Computed values

CuGa₅Se₈ (P-42m, No. 111) / the study of doping limits (r2SCAN, against HSE06's band edges) / EC − EF at the n-type doping limit: 0.377 eV / p-type pinning energy relative to the VBM: 0.25 eV
Al3O3(PO4) (R3m) / HSE06 with spin-orbit coupling where it matters, over all directions / me*: 0.44 mₑ
o-lutetium manganite / r2SCAN+U / maximum atomic magnetic moment μ_max: 3.34 Bohr magnetons / μ_0M_s: 0.85 T / ferromagnetic stabilization energy relative to the lowest competing magnetic order: 4 meV per magnetic atom; vs experimental value: ordered moment = 3.37 μB (for Mn, 8 K, neutron powder diffraction)
Er₃As₂Te (10-12) surface (P-3m1, No. 164) / r2SCAN (remark: on (10−12), O next to Er, H to As and Er) / Ea(H₂O* dissociation, r2SCAN): 0.71 eV / r2SCAN TS energy for H₂O dissociation relative to the gas-phase molecule and clean surface: -0.23 eV
FeAl₆ (110) surface (Cmcm, No. 63), ISPIN = 1 / r2SCAN / surface energy per unit area: 1.3 J m-2
V₃SiC₂ (P6₃/mmc, No. 194) / PBEsol / volume: 10 Å³ per atom
LaAg2Si2 (I4/mmm) / PBEsol / volumetric mass density: 7.15 g/cc / signed distance to the hull of all other phases (positive above): -39 meV atom⁻¹ / total DOS at the Fermi energy: 0.27 per eV per atom
CaB2C6 (Fmm2), (010) surface / DD-RSH-CAM, as a correction to r2SCAN / electron affinity χ calculated with DD-RSH-CAM: 1.55 eV / DD-RSH-CAM ionization energy (IE) of the lowest-energy facet: 2.68 eV
NiZnGa₄ (I4/mcm, No. 140) / PBEsol / rigidity modulus: 41 GPa / modulus of elasticity: 109 GPa
HfGeO4 (I41/a), (001) surface / band alignment in G0W0 (on r2SCAN's bands) / G0W0 ionization potential: 9.38 eV / EA (G0W0, most stable surface): 2.47 eV
MnGa₁₄AlO₂₄ (P1, No. 1) / r2SCAN (remark: the magnetic order is undecided) / total magnetic moment per atom: 0.1 μ_B/atom
CaGdO2 (R-3m), interstitial C / r2SCAN / change in total cell magnetisation on addition of one carbon atom: 0.42 Bohr magnetons
La₃AuO (011) surface (Pnma, No. 62) / r2SCAN / E_vac − EF: 2.8 eV
Ti₃Al₂ (R-3m, No. 166) / r2SCAN / total magnetic moment per atom: 0.3 μ_B/atom
RbRu₂S₂ (I4/mmm, No. 139) / r2SCAN / volumetric mass density: 5.73 g/cc / signed distance to the hull of all other phases (positive above): -5 meV atom⁻¹ / cohesive energy Ec: 4.54 eV/atom / total DOS at the Fermi energy: 0.26 per eV per atom
Ca₃Al₂P₄ (C2/c, No. 15) / HSE06 / formation energy: -1.1 eV/atom
ThHfNb₂C₄ (P2/m, No. 10) / r2SCAN / total magnetic moment per atom: 0.0 μ_B/atom
Mg₃SeS₂ (Cc, No. 9) / r2SCAN+U, scaled to measurement / r²SCAN+U emission energy Eem of Mn²⁺: 2.38 eV
NbGe (P2₁3, No. 198) / PBEsol / rigidity modulus: 85 GPa / modulus of elasticity: 220 GPa
SrCaSn (Pnma, No. 62) / optB86b-vdW / volumetric mass density: 4.01 g/cc / signed distance to the hull of all other phases (positive above): -32 meV atom⁻¹
MgC₂₀N₂F₂₈ (P-1, No. 2) / r2SCAN+rVV10 / volume: 11 Å³ per atom; vs experimental value: volume = 11.85 Å³/atom (100 K, diffraction)
Zr₂In₂N (0001) surface (P-3m1, No. 164) / r2SCAN / r2SCAN molecular adsorption energy of H₂O: -0.35 eV
Pd3Pt2Sb (Cmmm), (131) surface / r2SCAN / surface energy per unit area: 1.3 J m-2
AgZnGaTe₃ (C222₁, No. 20) / r2SCAN+rVV10 / B0: 50 GPa